Calculated properties

With WC, we obtain for FeCoPtNi (Pmmm) (+1.5% biaxial strain in the (001) plane) a magnetization M of 1.42 μB/atom. In experiments on unstrained Fe0.25Co0.25Ni0.25Pt0.25 (alloy, Fm-3m), the saturation moment per atom is 1.456 μB (50 K, isothermal magnetization curve).
Calculations on BiAlO$_{3}$ (P3m1) with SevenNet-0+D3(BJ) (machine-learned potential) yield a V/N of 13.1 Å3/atom.
Calculations on marcasite-type ruthenium diarsenide (+0.75% [010] uniaxial strain) with SevenNet-l3i5 (machine-learned potential) (remark: without LO-TO splitting) yield a highest-frequency Γ mode without LO–TO splitting of 293 1/cm.
With PBE0, we obtain for Ge$_{3}$Si$_{11}$ (R3m) (+0.5% [0001] uniaxial strain) a calculated E$_{g}$^dir of 2.463 eV.
With rev-vdW-DF2, we obtain for Ge$_{4}$SSe$_{2}$Te (Pm) (under biaxial strain of +2% in the (001) plane, other dimensions fixed) a conduction-band effective mass of 0.22 m_0.
With rev-vdW-DF2, we obtain for ordered GeS$_{0.25}$Se$_{0.75}$ (Pm) (using the Sn$_{4}$SSe$_{3}$ cell parameters) a mean distance to the closest neighbouring atom of 2.524 Å and an average Ge-site bond length (3 nearest neighbors) of 2.620 Å.
With MACE-MPA-0 (machine-learned potential), we obtain for CoRh (C2/m) (remark: without LO-TO splitting) a highest-frequency Γ mode without LO–TO splitting of 215 1/cm.
Calculations on TiMo$_{2}$WTe$_{8}$ (Pmm2) with rev-vdW-DF2 yield a calculated band gap E$_{g}$ of 0.00 eV.
With PBE, we obtain for In$_{3}$NSb$_{2}$ (Immm) (using the In$_{3}$NAs$_{2}$ cell parameters) a density of states within about 0.2 eV of the Fermi energy of 0.306 states/eV per atom.
Calculations on SnSiO4 (P321) with revTPSS (remark: doubtful: it includes the strain energy of another functional's geometry) yield a ΔH$_{f}$ of -2.05 eV/atom.
Calculations on hexagonal PtSn (+1% [11$\bar{2}$0] uniaxial strain) with PBE yield a N(E$_{F}$) of 0.385 states/eV per atom, a mean Fermi speed of 9.420 10⁵ m/s, a strain energy E$_{s}$ of 0.338 meV atom⁻¹ and a uniaxial stress (+ tensile, − compressive) of 0.531 GPa.
With MS2, we obtain for Re3Ir (I4/mmm) a density of states within about 0.2 eV of the Fermi energy of 0.736 states/eV per atom and a mean Fermi speed of 5.730 10⁵ m/s.